1. Zr2Ag2Mg3Sn (Fmmm), with the lattice vectors of Zr2Ag2In3Sn: r2SCAN+SOC calculated Eg 0.00 eV
2. ZrPt2Se6 (C2/m): rev-vdW-DF2 calculated Eg 0.28 eV
3. Cr2Nb2C3 (C2/m): LDA (VWN) calculated Eg 0.00 eV
4. SrPbCr2O8 (I-4m2), with the lattice vectors of SrCaCr2O8: PBEsol calculated Eg 2.06 eV
5. C6H5NO2 (P-1): rVV10 calculated Eg 3.14 eV
6. Cs2SiF6 (Fm-3m): r²SCAN calculated Eg 8.17 eV
7. MgAl2S4 (R-3m): HSEsol calculated Eg 2.90 eV; vs experimental value: MgAl2S4 (Pnma): band gap = 4.33 eV (single crystal, 13 K, optical absorption)
8. RuCoGe2Si2 (R-3m): HSE06 calculated Eg 0.00 eV